[r²SCAN] tetragonal PbTiO3: net moment = 0.00 μB/atom
[r2SCANh] cubic Mg2Si: volume = 21.2 Å³/atom; vs measured: volume 21.22 Å³/atom (diffraction)
[r2SCAN+rVV10] CaAlSiH in #156: net moment = 0.00 μB/atom
[r²SCAN] La4GaTe3 in #13, (010) surface plane: surface energy = 0.68 J/m2
[r²SCAN] SrMg5Al2 in #71: volume = 25.2 Å³/atom
[r²SCAN] NiPdTe in Pnma, (210) surface, no spin: surface energy = 0.60 J/m2
[r²SCAN] perovskite CaTcO3: shear modulus = 91 GPa, Young's modulus = 236 GPa
[GGA-PBEsol] Ag2Pd14Te9 in I4/m: energy of formation = -0.33 eV/atom
[a photodiode's simulation (drift-diffusion, with HSE06's gap and AMSET on r2SCAN's bands)] GePSe in Pnna: photodiode bandwidth = 3.58 GHz, bandwidth-efficiency product = 3.58 GHz, saturation current density = 158.6 A/cm², quantum efficiency at 355 nm = 100 %
[r²SCAN] NaSrP in #189, temperature: 300, carriers: electrons, doping: 19: ratio of the best axis's peak power factor with electrons at 300 K by AMSET to the worst axis's at that doping = 4.8, peak figure of merit with electrons at 300 K for an assumed lattice = 0.15, electrons' deformation potential = 2.6 eV, electronic permittivity, as AMSET was given it = 6.7, static permittivity, as AMSET was given it = 15.7
[r²SCAN] NdAlTeO6 in #163: lattice thermal conductivity in its best direction at 300 K by the Boltzmann equation in r2SCAN = 8.28 W/(m K)
[Boltzmann equation in r2SCAN+rVV10] Ga2BiAs in #122: share of the lattice thermal conductivity that is tunnelling between modes at 300 K by the Boltzmann equation in r2SCAN = 0.97 %, mean width of the phonons, as a share of their frequency, at 300 K by the Boltzmann equation in r2SCAN = 0.92 %
[BSE on r2SCAN] Sc2Ti2O7 in #15, element: O, site: O5: depth of the O K edge's first peak under the conduction band by the Bethe-Salpeter equation = 1.4 eV, linear dichroism of the O K edge = 2.30 Mb
[LDA] Y3Pd2 in R-3: shear modulus = 11 GPa, Young's modulus = 33 GPa
[r²SCAN] Fe8Co2Si in #12, (100) surface plane: surface energy = 2.46 J/m2
[the Boltzmann equation for a metal (r2SCAN, scaled by Ziman's formula, with PBEsol's spin-orbit correction)] Hf2Zr2C3 in #12: phonon-limited resistivity at 77 K by Ziman's formula in r2SCAN, with any correction for spin-orbit coupling = 2.10 μΩ cm
[Boltzmann equation in the hybrid HSE06] CdCrIO6 in P312: share of the lattice thermal conductivity that is tunnelling between modes at 300 K by the Boltzmann equation in HSE06 = 1.70 %, mean width of the phonons, as a share of their frequency, in HSE06 at 300 K = 0.8 %
[r²SCAN] Rb2VF4 in #139: largest atomic moment = 2.25 μB, magnetisation = 0.00 T, lead of parallel spins over the best other order = -29.5 meV per magnetic atom
[r2SCAN+rVV10 with independent particles and HSE06's gap, at long wavelengths] ZrPdSn in #216: long-wave birefringence by independent particles = 0.000, long-wave refractive index by independent particles = 4.19
[r²SCAN] SrBiMn2O6 in #107, (211) surface plane: surface energy = 1.11 J/m2
[r²SCAN] BaIrGa6 in #123: volume = 20.0 Å³/atom
[r²SCAN] Ti6SnSb in #200: mean ε2 of the transitions between bands from 800 to 2500 nm = 37.2, mean absorption of a small sphere in water from 700 to 1350 nm = 4.6 μm² per μm³, mean absorption of a small sphere in water from 400 to 700 nm = 16.1 μm² per μm³
[r2SCAN+rVV10] CsNaZnTe2 in #15: volume = 35.9 Å³/atom
[r2SCAN, of the electrons alone, at long wavelengths] Ca5Cr2N7 in #2: birefringence = 0.173, refractive index = 2.429